First-principles data

With HSE06@PBE, we obtain for ZrSi7C8 in P3m1 (using the GeSi7C8 cell parameters) a computed smallest direct gap of 1.911 eV.

Calculations on BaIn2HfO6 in P4/mmm with PBE yield a hole mass (harmonic mean over directions) of 0.694 m_e.

Calculations on a 2D form of PtTe2 (platinum ditelluride) (isotropic in-plane strain of +2%) with PBEsol yield a mean in-plane stress, positive in tension of 1.663 N/m.

Calculations on ZnI2O6 in P2_1 ((001)-plane biaxial strain: +1.5%) with PBEsol yield a computed band gap of 2.95 eV. In experiments on unstrained ZnI2O6 (P21), the optical gap is 3.9 eV (at room temperature, by optical absorption).

Calculations on Rb2PtI6 in Fm-3m (-1.5% biaxial strain in the (001) plane) with r2SCAN yield a computed smallest direct gap of 0.507 eV. When unstrained Rb2PtI6 (Fm-3m) is measured, the band gap is 1.33 eV (powder).

Calculations on Li2PdO2 in C2 with HSE06+D3(BJ) yield a computed band gap of 1.20 eV.

With r2SCAN, we obtain for In2GaAl2P5 in R3m (+3.6% uniaxial strain along [1-100], other dimensions held) (remark: doubtful) a mean electronic relative permittivity of 8.815 and a long-wavelength refractive index (mean over directions) of 2.969.

With PET-MAD-S 1.6+D3(BJ) (machine-learned potential), we obtain for CaO2 (calcium peroxide) in I4/mmm a volume of 11.9 Å³ per atom.

With PBE, we obtain for ordered CoGe0.25Si0.75 in Pm (using the Pt4GeSi3 cell parameters) a density of states within about 0.2 eV of the Fermi level of 0.840 states/eV per atom.

With PET-OMat-S (machine-learned potential), we obtain for Ru9Rh in P-6m2 a lowest optical phonon at the zone centre (negative if imaginary) of 51.40 cm⁻¹.

With PBEsol, we obtain for Hg3Ag3P2 in Pmmm a density of states within about 0.2 eV of the Fermi level of 0.380 states/eV per atom.

Calculations on LuScSi2O7 in C2/m (C2 order with 67% unlike pairs) with mBJ yield a mean electron effective mass of 4.24 electron masses.

With rev-vdW-DF2, we obtain for ZrCl4 (zirconium tetrachloride) in P2/c (remark: doubtful) a mean electron effective mass of 2.78 electron masses.

With SevenNet-0 (machine-learned potential), we obtain for fluorite iridium oxide in Fm-3m a volume of 10.0 Å³ per atom. In the lab, IrO2 (P42/mnm) shows a volume of 10.68 Å³/atom (diffraction).

Calculations on α-silicon nitride (-1.2% [0001] uniaxial strain) with PBE yield a mean electron effective mass of 0.70 electron masses. When Si3N4 (amorphous) is measured, the electron mass is 0.5 m_e (film, approximate value).

With PBE, we obtain for D022 TiAl3 in I4/mmm (-2.4% uniaxial strain along [110]) a volume of 15.6 Å³ per atom.